Calculated properties

Calculations on AcPd (Cmcm) with r2SCAN+rVV10 yield a volume of 28 Å³ per atom.
Calculations on tetragonal ZrOS (P4/nmm) with r2SCAN yield a volume of 14 Å³ per atom. As measured, ZrOS (P213) has a volume of 15.40 Å³/atom (diffraction).
With PBE, we obtain for sodium tantalum selenide (Na2Ta3Se6) (P-62m, no. 189) a volume of 22 Å³ per atom.
With HSE06+D3, we obtain for Nb6Mo3O18(SeO3)4(SeO4)2 (C2) a volume of 14 Å³ per atom.
With r2SCAN, we obtain for CaLaCu4 (P6/mmm) a volume of 20 Å³ per atom.
Calculations on holmium palladium germanide (HoPdGe) (Imm2, no. 44) with r2SCAN yield a volume of 19 Å³ per atom.
Calculations on CsHf2TiTe2 (P4/mmm) with r2SCAN+rVV10 yield a volume of 26 Å³ per atom.
Calculations on cesium lithium yttrium oxide (CsLiY2O4) (R3m, no. 160) with r2SCAN yield a volume of 16 Å³ per atom.